Computed values

rhombohedral ordered In0.5Al0.5Se (No. 160), neutral antisite Se on the Al sublattice, 28-atom supercell, elemental reference states
functional: SCAN+rVV10
remark: doubtful: it includes the strain energy of another functional's geometry
formation energy: 3.56 eV

trigonal As1 B3 P2(11-20) surface (No. 156), film 9.8 angstroms in thickness
functional: WC
remark: doubtful: it includes the strain energy of another functional's geometry
surface formation energy: 1.96 J m⁻²

rhombohedral ordered IrAsTe0.75Se0.25 (No. 146)
functional: HSE
optical absorption threshold at 10 per micron: 2.480 eV
reflectance R at λ = 589 nm: 39.18 %
real part of the complex refractive index at 589 nm: 4.345
589 nm extinction coefficient: 0.073
real part of the complex refractive index at 193 nm: 2.046
193 nm extinction coefficient: 2.587

rorisite (CaFCl) (P4/nmm), under +1.2% of biaxial strain in the (001) plane
functional: GGA-PBEsol
unit-cell parameter a: 3.892 angstrom
cell parameter along the c axis: 6.657 angstrom
experimental value: unstrained CaFCl (P4/nmm): a = 3.894, c = 6.818 Å

orthorhombic Ca3 Cr1 N3(001) surface (No. 63), film 12.5 angstroms in thickness
functional: MS-B86bl
remark: doubtful
magnetic moment: 0.14 μ_B/atom

orthorhombic Fe1 Nb8 (No. 69)
functional: MEAM (force field)
Hill shear modulus: 36.41 GPa
Hill Young's modulus EH: 102.1 GPa
ν_VRH: 0.402
longitudinal sound speed in the polycrystalline material: 5.080 km/s
aggregate shear-wave velocity VS: 2.060 km/s
θD^el: 269.1 K

orthorhombic Cu3 O5 Sr2 (No. 65)
functional: HSE
electronic density of states near the Fermi level (within about 0.4 eV): 0.211 states/eV per atom

tetragonal Ga4 V2 Zr1 (No. 139)
functional: r²SCAN
unit-cell parameter a: 6.434 angstrom
cell parameter along the c axis: 5.156 angstrom
theoretical density: 7.344 g/cm3
average nearest-neighbor distance: 2.578 angstrom
minimum distance between any two atoms: 2.534 angstrom
experimental value: a = 6.462, c = 5.207 Å

Bi5SbS3Te6, Se substituting for Te (site 2 of 6) in a sheet, 1 in 12
functional: MS0
remark: doubtful
E_vac − E_CBM: 4.38 eV

beta-MgMoO4, Co substitutional on Mg (site 2 of 2), 1/8 substitution
functional: HSE
calculated largest energy gap near the Fermi level: 4.289 eV
calculated occupied-unoccupied gap: 4.289 eV
total spin magnetic moment of the cell: 3 μ_B
maximum local spin moment: 2.702 μ_B
experimental value: undoped MgMoO4 (C2/m): band gap 4.97 eV (single crystal, optical absorption edge)

orthorhombic S4 Sn1 Zr1 (No. 26), isolated sheet, 2-layer
functional: HSE06+D3
average nearest-neighbor distance: 2.545 angstrom
vertical height h between the lowest and highest atoms: 9.055 angstrom
average layer-to-layer distance: 6.146 angstrom

RhPdZnAl (P4mm), (110) surface, 4.3 Å film
functional: GGA-PBEsol
WF: 4.77 eV

rhombohedral Co3 Ga3 Ge1 (No. 166)
functional: PBEsol+DMFT
maximum dynamically screened moment of a d shell in the paramagnetic state: 0.270 μ_B
largest equal-time local magnetic moment of any d shell: 1.367 μ_B

orthorhombic C2 Ge3(110) surface (No. 44), film 4.9 angstroms in thickness
functional: GGA-PBEsol
WF: 4.45 eV

tetragonal As2 Co1 Rh1 Sr1(100) surface (No. 119), film 5.9 angstroms in thickness
functional: HSE12
WF: 4.18 eV

orthorhombic ordered AlP0.2As0.2Sb0.6(100) surface (No. 44), film 8.4 angstroms in thickness
functional: HSE
calculated direct gap Eg,dir: 1.445 eV